First-principles data

At the DFT-r2SCAN level, KTiO(AsO4) (Pna21) shows a ΔE_f of -2.4 eV/atom.
In the lab, LiClO4 (Pnma) shows a formation enthalpy of -380.7 kJ/mol (298 K). According to PBE+D3, LiClO4 (Pnma) has a ΔE_f of -0.6 eV/atom.
At the DFT-r2SCAN level, BaCu2GeS4 (P3_121, trigonal) shows a ΔE_f of -1.0 eV/atom.
Measurements on YIr2 (Fd-3m) find a formation enthalpy of -178 kJ/mol (give or take 0.029, by direct-synthesis calorimetry). At the SCAN level, C15 YIr2 (Fd-3m, cubic) shows a ΔE_f of -1.0 eV/atom.
According to rVV10, In6S7 (P2_1/m, monoclinic) has a ΔE_f of -0.6 eV/atom.
According to rVV10, Ni2NbSn (Fm-3m) has a ΔE_f of -0.2 eV/atom.
At the optB86b-vdW level, Na2In2SiS6 (Cc, monoclinic) shows a ΔE_f of -0.9 eV/atom.
At the SCAN level, argyrodite-type Ag8SiS6 (Pna2_1, orthorhombic) (remark: it relaxed far from the starting structure) shows a ΔE_f of -0.3 eV/atom.
At the revTPSS level, ThCr2Si2-type BaPd2As2 (I4/mmm, tetragonal) shows a ΔE_f of -0.8 eV/atom.
When CoS2 (Pa-3) is measured, the formation enthalpy is -140.2 kJ/mol (298 K). According to revPBE, cattierite (CoS2) has a ΔE_f of -0.2 eV/atom.
At the rev-vdW-DF2 level, Cd2SiO4 (Fddd, orthorhombic) shows a ΔE_f of -1.9 eV/atom.
At the DFT-HSE06 level, ZnGa2O4 spinel shows a ΔE_f of -1.9 eV/atom.
In experiments on Ba2TiO4 (P21/c), the formation enthalpy is -2243 kJ/mol (298 K). At the revPBE level, beta-Ba2TiO4 shows a ΔE_f of -2.9 eV/atom.
When Ga2Se3 (cubic, F-43m) is measured, the formation enthalpy is -0.8474 eV/atom (298 K). At the SCAN level, β-Ga2Se3 shows a ΔE_f of -0.6 eV/atom.
At the DFT-PBE level, LaCuOSe (P4/nmm, tetragonal) shows a ΔE_f of -2.0 eV/atom.
At the vdW-DF3-opt2 level, AlB2-type HoB2 shows a ΔE_f of -0.7 eV/atom.